First-principles data

PET-OMat-S (machine-learned potential) predicts that a neutral Ge vacancy (site 2 of 5) in SnSi4Ge5 (Cm) (30-atom cell, from the pure elements) has an E$_{f}$ of 2.52 eV.
GGA-PBE predicts that the (110) surface of InBTeF4 (F-43m) (5.4 Å film) (remark: doubtful: the cells may differ in a second way, such as a distortion that only some of them made, so their differences needn't come from the stated change) has a surface energy σ of -0.33 J m-2.
PET-MAD-S 1.6 (machine-learned potential) gives an isolated sheet of Ta$_{2}$Sn$_{2}$Se$_{5}$S$_{3}$ a mixing enthalpy ΔH$_{mix}$ with respect to TaSnS$_{4}$ and TaSnSe$_{4}$ in the same 2D structure of -6.093 meV per atom.
GGA-PBEsol gives the (100) surface of MnAs (Pnma) (5.4 Å film) an electronic density of states near the Fermi level (within about 0.2 eV) of 0.698 states/eV per atom, a spin polarisation of the electronic states near the Fermi level of -9.74 % and a largest local magnetic moment (spin contribution) of 2.992 Bohr magnetons.
GGA-PBEsol gives α-gallium mononitride(10$\bar{1}$0) surface (8.3 Å slab) an EA of 4.08 eV. When it is measured, the electron affinity is 4.06 eV ((10-10) face, scanning tunnelling spectroscopy in vacuum).
r2SCAN+rVV10 gives Pb$_\text{In}$ (next to 1 In and 3 Te) in trigonal In$_{3}$GaTe$_{2}$Se$_{2}$ (P3m1) (substitution level 1/12) (remark: doubtful: it includes the strain energy of another functional's geometry) a substitution energy of 1.28 eV.
PBEsol+D3(BJ) predicts that rhombohedral ordered CdSe$_{0.5}$Te$_{0.5}$ (R3m) has a calculated energy gap between occupied and unoccupied states of 0.102 eV.
GGA-PBEsol gives a neutral Sn-on-Pb antisite (8-fold site) in Pb3Ti2SnO9 (P4mm) (30-atom cell) a mean outward relaxation of the nearest neighbours around the defect of -0.020 Å and a max. displacement of host atoms of 0.037 Å.
GGA-PBE gives tetragonal W$_{2}$AuAl$_{5}$ (P4/mmm) a lattice constant a of 3.895 Å and a lattice parameter c of 8.292 Å.
SevenNet-l3i5 (machine-learned potential) gives Al3GaInAs5 (No. 8) an atomic volume of 24.8 A^3/atom.
GGA-PBEsol gives Va$_\text{Cu}^{×}$ (site 2 of 4) in monoclinic AgCu$_{7}$O$_{4}$ (P2/m) (24-atom host supercell, chemical potentials taken from the elemental phases) an E$_{f}$ of 0.67 eV.
GGA-PBE predicts that tetragonal HfZr$_{2}$N$_{3}$ (I4/mmm) has a formation enthalpy of -1.75 eV per atom.
GGA-PBE predicts that orthorhombic ordered Mg$_{0.5}$Zn$_{0.5}$O (Pmc2$_{1}$) has a lattice constant a of 3.305 Å, a cell parameter along the b axis of 5.677 Å, a lattice parameter c of 5.233 Å, a calculated density of 4.116 g/cm3, a mean distance to the closest neighbouring atom of 1.988 Å and an average nearest-neighbor distance around Mg (CN = 4) of 1.987 Å.
GGA-PBE gives orthorhombic MnCo$_{3}$ (Pmmm) a magnetic moment per atom of 1.18 μB per atom. In experiments on Co0.75Mn0.25 (alloy, Fm-3m), the saturation moment per atom is 0.5 μB (magnetisation).
PBEsol+D3(BJ) predicts that trigonal ordered GaSe$_{0.5}$S$_{0.5}$ (P$\bar{3}$m1) has an atomic volume of 21.9 A^3/atom.
GGA-PBEsol predicts that Hg$_\text{Ga}$ (site 1 of 5) in trigonal InGa$_{5}$N$_{6}$ (P3m1) (substitution level 1/15) has a substitution energy of 4.50 eV.
r2SCAN+D3(BJ) predicts that an isolated sheet of 4H-stannic selenide (5-layer slab) (remark: doubtful) has an EA of 5.46 eV. When SnSe2 (P-3m1) is measured, the electron affinity is 5.18 eV (n-type).
revPBE predicts that trigonal ordered Ge$_{0.75}$Si$_{0.25}$ (P3m1) (remark: doubtful: it includes the strain energy of another functional's geometry) has a formation enthalpy of 0.05 eV per atom.
HSE06@PBE gives an isolated sheet of trigonal WSSe (P$\bar{3}$m1) (number of layers: 1) (remark: doubtful) an ionization potential of 5.27 eV.
GGA-PBE gives Va$_\text{P}^{×}$ in tetragonal ordered GaP$_{0.5}$As$_{0.5}$ (P$\bar{4}$m2) (periodic cell with 32 atoms) a mean outward relaxation of the nearest neighbours around the defect of -0.123 Å and a max. displacement of host atoms of 0.761 Å.
HSE gives the (110) surface of zinc-blende AlAs (F-43m) (4.0 Å film) a calculated direct band gap of 2.892 eV. As measured, bulk AlAs (F-43m) has a smallest direct gap of 3.13 eV.
GGA-PBEsol predicts that cubic VMn(110) surface (Pm$\bar{3}$m) (8.0 Å slab) (remark: doubtful) has an electronic density of states near the Fermi level (within about 0.2 eV) of 1.027 states/eV per atom.
GGA-PBEsol predicts that monoclinic Ga$_{2}$In$_{2}$AsSb$_{3}$ (Cm) has a bulk modulus of 50 GPa.
GGA-PBEsol gives rhombohedral Cd$_{4}$Hg$_{4}$TeS$_{3}$Se$_{4}$ (R3m) a formation enthalpy of -0.35 eV per atom.
GGA-PBEsol predicts that Va$_\text{Zr}^{×}$ (site 1 of 2) in orthorhombic Zr$_{3}$NbN$_{4}$ (Cmmm) (periodic cell with 32 atoms) has an electronic density of states near the Fermi level (within about 0.4 eV) of 0.289 states/eV per atom.
optB88-vdW gives an isolated sheet of rhombohedral BiSbSeTe$_{2}$ (R3m) (2-layer slab) (remark: doubtful) an EA of 4.38 eV.
PBE+D3(BJ) gives an isolated sheet of rhombohedral BiSbSe$_{3}$ (R3m) (3-layer slab) a mean distance to the closest neighbouring atom of 2.860 Å, a distance between the outermost atomic planes of 25.88 Å and a mean interlayer distance of 9.468 Å.
GGA-PBEsol gives the (11-20) surface of CoCuAl3 (P3m1) (4.0 Å film) an E$_{vac}$ − E$_{F}$ of 4.55 eV.
GGA-PBEsol gives the (010) surface of FeNiB2 (P21/m) (9.1 Å film) an E$_{vac}$ − E$_{F}$ of 5.31 eV.
DFT-LDA gives a (010) film of InPb (about 10 Å thick ({110} on the underlying cubic axes), with Tl for the outermost In) an electronic density of states near the Fermi level (within about 0.2 eV) of 0.502 states/eV per atom.
MACE-MPA-0 (machine-learned potential) predicts that Ta2WCo9 (R-3m) has an atomic volume of 12.0 A^3/atom.
GGA-PBE gives a (100) slab of TaGa$_{3}$ (thickness ≈ 10 Å, Cd substituted for the outermost Ga) an E$_{vac}$ − E$_{F}$ of 4.30 eV.